Simulation summary

ZrTi$_{2}$C in P6$_{3}$/mmc, hexagonal / DFT (r2SCAN) / density of states within about 0.4 eV of the Fermi energy: 0.731 states/eV per atom
Zn$_{3}$WN$_{4}$ in Pmn2$_{1}$, orthorhombic / DFT (PBEsol) / E$_{f}$: -0.32 eV atom⁻¹
FeB-type TiSi in Pnma, (100) surface, 16.3 Å film / DFT (r2SCAN) / surface energy per unit area: 2.48 J/m2
TiO$_{2}$(B), (001) surface, 12.5 Å thick film / LAK / E$_{vac}$ − E$_{VBM}$: 7.28 eV; vs observed: TiO2 (P42/mnm): ionisation energy 7.36 eV (single crystal, (001) face, photoelectron spectroscopy)
NaH$_{2}$N in Fddd, orthorhombic / DFT (PBE) / calculated maximum gap around the Fermi energy: 1.910 eV / calculated electronic gap between occupied and empty levels: 1.910 eV
ZnSe, (110) film, approximately 8 Å thick / PBEsol+D3(BJ) / conduction band minimum below the vacuum level: 3.78 eV
Al$_{3}$P$_{2}$As(010) surface in Imm2, orthorhombic, 11.8 Å thick film / HSE06@PBE / E$_{vac}$ − E$_{VBM}$: 5.92 eV
Hf$_{3}$ZrSe$_{8}$ in C2/m, monoclinic, sheet, 1-layer slab / r2SCAN+D3(BJ) / average nearest-neighbor distance ⟨d$_{NN}$⟩: 2.667 Å / vertical distance between the top and bottom atoms: 3.115 Å / a: 6.512 Å / b-axis length: 7.535 Å
NiAs-type MnSb(10$\bar{1}$0) surface, 3.5 Å thick film / PET-OMat-S (machine-learned potential) / surface energy per unit area: 0.75 J/m2
GeSi$_{7}$ in P3m1, trigonal / DFT (PBEsol) / a: 3.852 Å / cell parameter along the c axis: 12.72 Å
SrCaMg$_{2}$O$_{8}$ in P$\bar{1}$, triclinic / DFT (LDA) (remark: doubtful: it includes the strain energy of another functional's geometry) / E$_{mix}$ (ref. CaMgO$_{4}$ and SrMgO$_{4}$, both P21/c): 3.385 meV atom⁻¹
wurtzite AlAs in P6$_{3}$mc, hexagonal / DFT (LDA) / calculated maximum gap around the Fermi energy: 1.623 eV / calculated electronic gap between occupied and empty levels: 1.623 eV; vs observed: AlAs (F-43m): band gap 2.16 eV